mBJ gives cadmium zinc sulfide (CdZnS2) [P3m1] (+2.4% biaxial strain in (10-10), no Poisson relaxation) a CBM effective mass of 0.29 m₀. DFT-PBEsol gives Ni2GeO4 [Fd-3m] (+1.5% biaxial strain in the (001) plane, other dimensions held) a calculated bandgap of 0.6 eV. PET-OMat-S (machine-learned potential) gives bismuth ruthenium iron oxide (Bi2RuFeO6) [Pmm2] a V/N of 15 A^3/atom. DFT (LDA) gives cubic BaTiO3 (-2.4% biaxial strain in (001), no Poisson relaxation) a direction-averaged hole mass mh (harmonic mean) of 1.058 m₀, a strain energy per atom of 22.86 meV per atom and a mean in-plane stress σ∥ (positive = tensile) of -13.15 GPa. DFT-PBE gives hafnium titanium oxide (HfTiO4) [I41/amd] a calculated bandgap of 3.5 eV. When HfTiO4 (orthorhombic, Pbcn) is measured, the optical gap is 3.42 eV (film, annealed, indirect allowed transition, XPS Hf:Ti 0.38:0.62, optical absorption). MACE-MPA-0 (machine-learned potential) gives AgNiAsBr [R3m] a V/N of 21 A^3/atom. DFT (LDA) gives rocksalt CdO a max. Γ phonon freq. (computed cell) of 435.9 cm^-1. DFT-PBEsol gives Y3TaO7 [Cmme] a V/N of 13 A^3/atom. In experiments on Y3TaO7 (C2221), the volume is 13.17 Å³/atom (diffraction). DFT-PBEsol gives the V-Ni-Cu compound VNiCu [Imm2] a N(EF) of 0.686 states/eV per atom and an average vF of 3.542 10⁵ m/s. PET-OMAD-S (machine-learned potential) predicts that Mo3InTe3 [P63/m] has a V/N of 25 A^3/atom. DFT-PBE gives 2H-SiC [P63mc] (input structure: wurtzite (B4)) a calculated lowest direct bandgap of 3.942 eV. In experiments on SiC (cubic, F-43m), the smallest direct gap is 6.0 eV (300 K). rev-vdW-DF2 gives Bi2SbGaTe6 [Cm] an a of 20.50 Å, a length of lattice vector b of 4.287 Å, a lattice parameter c of 7.489 Å, a mass density of 7.014 g/cm³, a mean nearest-neighbour (NN) spacing of 2.960 Å and a lattice angle β of the conventional cell of 98.36 deg.